Crystal & Space group & System & Method & Remark & Result & lab value \\
\hline
ordered Ge$_{0.5}$Si$_{0.5}$O$_{2}$(001) surface & P2$_{1}$/c & 7.0 Å film & LAK & - & E$_{vac}$ − E$_{CBM}$ 3.81 eV & - \\
ordered MgS$_{0.5}$Se$_{0.5}$ & P-4m2 & - & PBEsol & - & mean clamped-ion dielectric constant 4.436; polarization-averaged long-wavelength refractive index 2.106; Δn (n$_{e}$ − n$_{o}$) 0.002 & - \\
MgZnCdO3 & Cm & - & r2SCAN+D3(BJ) & - & V/N 13.0 A^3/atom & - \\
WC-type NbN & P-6m2 & point defect Zr$_\text{Nb}$, 1 in 18 & SCAN & - & electronic DOS in a window of about ±0.4 eV centered on the Fermi energy 0.168 states/eV per atom & - \\
AlGa$_{2}$Sb$_{3}$ & P3m1 & point defect Hg$_\text{Al}$ (site 1 of 2), 1 in 6 & PBE & - & substitution energy 0.89 eV & - \\
Ta$_{5}$Ge$_{3}$ & I4/mcm & point defect As$_\text{Ge}$ (10-fold site), 16.7% As & r²SCAN & - & electronic DOS in a window of about ±0.4 eV centered on the Fermi energy 0.405 states/eV per atom & - \\
ordered Sn$_{0.125}$Si$_{0.375}$Ge$_{0.5}$ & P3m1 & point defect Sn$_\text{i}^{0}$, 32-atom cell, from the pure elements & r2SCAN+rVV10 & - & defect formation enthalpy ΔH$_{f}$ 2.63 eV & - \\
PtHfS$_{4}$ & P2/m & isolated sheet, 2 layers & HSE06@PBE & doubtful: the cells may differ in a second way, such as a distortion that only some of them made, so their differences needn't come from the stated change & calculated direct gap E$_{g}$,dir 2.008 eV & - \\
BaNCSCl & P21/m & (010) surface, 4.6 Å film & optB86b-vdW & - & ionisation energy 6.56 eV & - \\
Re2WMoO12 & P4mm & - & MACE-MPA-0 (machine-learned potential) & - & G$_{H}$ 89.45 GPa; modulus of elasticity (Hill average) 228.6 GPa; elastic stiffness coefficient c$_{11}$ 312.0 GPa; elastic stiffness coefficient c$_{12}$ 194.3 GPa; elastic stiffness coefficient c$_{13}$ 86.09 GPa; elastic stiffness coefficient c$_{33}$ 236.8 GPa & - \\
Na3As-type Rb$_{3}$As(0001) surface & - & 5.4 Å film & LDA & doubtful: it includes the strain energy of another functional's geometry & surface energy 0.25 J m-2 & - \\
ordered In$_{0.5}$Ga$_{0.5}$P$_{0.5}$As$_{0.5}$ & Pm & - & r²SCAN & - & B$_{0}$ 70 GPa & - \\
Te2TiO6 & P21/c & - & PBEsol & - & E$_{form}$ -1.76 eV/atom & - \\
A15 Ta3Ge & Pm-3n & - & r²SCAN & - & electronic DOS in a window of about ±0.4 eV centered on the Fermi energy 0.820 states/eV per atom & - \\
ScHfN$_{2}$ & P4/mmm & - & r²SCAN & - & V/N 11.4 A^3/atom & - \\
ordered In$_{0.5}$Ga$_{0.5}$As(11-20) surface & P3m1 & 6.2 Å film & PBE & - & E$_{vac}$ − E$_{CBM}$ 4.37 eV & - \\
PbMgI$_{4}$ & P-3m1 & point defect V$_\text{I}^{0}$ (next to 3 Pb), 24-atom cell, from the pure elements & LDA & doubtful: it includes the strain energy of another functional's geometry & defect formation enthalpy ΔH$_{f}$ 2.87 eV & - \\
MoNb$_{2}$TiN$_{4}$ & P3m1 & point defect Nb$_\text{Mo}^{0}$, 32-atom cell, from the pure elements & PBE & - & defect formation enthalpy ΔH$_{f}$ -1.59 eV & - \\
ZrSiO$_{4}$ & Pmc2$_{1}$ & - & PBEsol & - & V/N 17.1 A^3/atom & ZrSiO4 (I41/amd): volume = 10.93 Å³/atom (diffraction) \\
Ti$_{2}$ZrO & Cmmm & point defect W$_\text{Zr}$ (14-fold site), 12.5% W & PBE & - & electronic DOS in a window of about ±0.4 eV centered on the Fermi energy 0.797 states/eV per atom & - \\
Lu6AlGaO12 & R-3 & - & PBE & - & CBM effective mass 0.46 mₑ & - \\
Al$_{5}$GaP$_{6}$ & P3m1 & point defect Al$_\text{P}^{0}$ (site 5 of 6), 36-atom cell, from the pure elements & PBE & doubtful: it includes the strain energy of another functional's geometry & defect formation enthalpy ΔH$_{f}$ 3.44 eV & - \\
WSTe & R3m & isolated sheet, 1 layer & PBE+D3(BJ) & doubtful & E$_{vac}$ − E$_{CBM}$ 3.01 eV & - \\
NaTl-type LiCd & Fd-3m & - & PET-OMat-S (machine-learned potential) & - & E$_{form}$ -0.27 eV/atom & - \\